We ran DFT-PBE on ordered Sn0.5Ge0.5Sb2Se4 in Cm (+1% [100] uniaxial strain) and found that its ΔE vs. the undeformed cell is 0.229 meV atom⁻¹ and its uniaxial stress (tension positive) is 0.264 GPa.
When ordered Zr0.5Hf0.5O2 in C2/m is calculated with DFT-PBEsol, the density is 6.570 g/cm3, the avg. NN distance r_NN is 2.058 Å, the unit-cell parameter a is 11.31 Å, the length of lattice vector b is 3.991 Å, the c-axis lattice parameter is 7.983 Å and the lattice angle β of the conventional cell is 110.6 deg.
We ran DFT-PBEsol on In3BN4 in P3m1 and found that its formation energy from the elements is 0.2 eV/atom.
When ordered Sc0.25Al0.75N in P-43m is calculated with LDA+SOC, the calculated minimum direct energy gap is 3.615 eV.
We ran DFT-PBEsol on TiPdSi2 (titanium palladium silicide) in P21/m (external pressure of 3 GPa) and found that its average volume per atom is 14 Å³/atom.
We ran PBE+D3(BJ)+SOC on t-Te and found that its frequency of the lowest Γ-point optical mode (negative values denote imaginary frequencies) is 80.86 cm^-1.
When GaPb3 intermetallic in P63/mmc ((0001)-plane biaxial strain: +1%) is calculated with DFT-PBE, the strain perpendicular to the (0001) plane is -0.692 %.
When La2LuAl3Se9 (lanthanum lutetium aluminum selenide) in Cmmm (external pressure of 6 GPa) is calculated with DFT-PBE, the average volume per atom is 22 Å³/atom.
When Sc3GaO6 (scandium gallium oxide) in R3 ((11-20)-plane biaxial strain: -1.5%) is calculated with revTPSS (remark: doubtful), the average electron effective mass is 1.79 m₀.
When V2MnFe intermetallic in P4/mmm is calculated with DFT (LDA), the magnetic moment per atom is 0.1 μ_B/atom.
When Ba2Co4Ge5 (barium cobalt germanide) in Cmcm is calculated with DFT-PBE, the unit-cell parameter a is 10.92 Å, the length of lattice vector b is 6.591 Å and the c-axis lattice parameter is 11.24 Å.
We ran GW (G₀W₀@PBE) on rock-salt CsCl in Fm-3m and found that its calculated minimum direct energy gap is 7.729 eV. Experimentally, CsCl (Pm-3m) has a band gap of 8.3 eV.
When Rb2PbCl6 (rubidium lead chloride) in Fm-3m is calculated with GW (G₀W₀@PBE), the calculated minimum direct energy gap is 2.871 eV.
When B2 LaZn ((111)-plane biaxial strain: -1%) is calculated with PET-OMAD-S (machine-learned potential), the average volume per atom is 25 Å³/atom. Experiment gives unstrained LaZn (Pm-3m) a volume of 26.37 Å³/atom (diffraction).
When ZrTa3Si4 in Pmm2 is calculated with DFT-PBEsol (remark: doubtful: it includes the strain energy of another functional's geometry), the formation energy from the elements is -0.4 eV/atom.
We ran DFT-PBE on Sc3V3Tl2C2 (scandium vanadium thallium carbide) in P-4m2 ((110)-plane biaxial strain: +1%) and found that its magnetic moment per atom is 0.3 μ_B/atom.
When Sc4InN5 in Immm is calculated with PET-OMat-S (machine-learned potential), the frequency of the lowest Γ-point optical mode (negative values denote imaginary frequencies) is 116.2 cm^-1.
We ran DFT-PBEsol on ordered SrZr0.5Ti0.5O3 in I4/m (+1% [001] uniaxial strain) and found that its ΔE vs. the undeformed cell is 1.101 meV atom⁻¹ and its uniaxial stress (tension positive) is 2.758 GPa.
When NiAgIn intermetallic in P3m1 (-2% [1-100] uniaxial strain) is calculated with DFT-PBEsol, the average lateral strain is 0.925 %.
When Ga3PAs2 in P3m1 is calculated with HSEsol, the calculated band gap is 1.3 eV.
We ran rev-vdW-DF2 on HfTiVN3 (hafnium titanium vanadium nitride) in I4mm and found that its calculated band gap is 0.0 eV.
When Se in Pmma ((100)-plane biaxial strain: +1.2%) is calculated with DFT (LDA), the average volume per atom is 22 Å³/atom. Measurements on unstrained Se (P21/c) find a volume of 30.28 Å³/atom (diffraction).
When ZrTaSiGe in Pmm2 ((010)-plane biaxial strain: +0.5%) is calculated with DFT-PBEsol, the electronic density of states near the Fermi level (within about 0.2 eV) is 0.436 states/eV per atom, the ΔE vs. the undeformed cell is 0.415 meV atom⁻¹ and the ⟨σ_∥⟩ (tension positive) is 0.934 GPa.
We ran DFT-r2SCAN on BaSrHfSnO6 in Pmmm (-0.8% [010] uniaxial strain) and found that its ΔE vs. the undeformed cell is 0.709 meV atom⁻¹ and its uniaxial stress (tension positive) is -2.047 GPa.
When ordered Zr0.25Ti0.75N in Pm-3m is calculated with revPBE, the electronic density of states near the Fermi level (within about 0.2 eV) is 0.445 states/eV per atom.
We ran PET-MAD-S 1.6 (machine-learned potential) on BaPtAl intermetallic in P-6m2 and found that its formation energy from the elements is -0.9 eV/atom.
We ran PW91 on ScAlO3 in R-3c (remark: doubtful: it includes the strain energy of another functional's geometry) and found that its formation energy from the elements is -3.3 eV/atom.
When ZnSnN2 (zinc tin nitride) in R3m is calculated with DFT-PBEsol (remark: doubtful: it includes the strain energy of another functional's geometry), the formation energy from the elements is 0.0 eV/atom.
When MnFePd3Ni3 intermetallic in Pmm2 (+2.4% [001] uniaxial strain) is calculated with DFT-PBEsol, the calculated band gap is 0.0 eV.
When a two-dimensional (2D) nanosheet of SnO (tin oxide) is calculated with HSE06@PBE, the electron affinity is 2.6 eV.
When a two-dimensional (2D) nanosheet of ordered In0.5Ga0.5S (-1.5% in-plane uniaxial strain perpendicular to the shortest lattice vector) is calculated with PBE0@PBE (remark: doubtful), the ionisation energy is 7.1 eV.
When ordered Sc0.5In0.5N in R-3m ((0001)-plane biaxial strain: +2.4%) is calculated with DFT-PBEsol, the ⟨σ_∥⟩ (tension positive) is 9.635 GPa.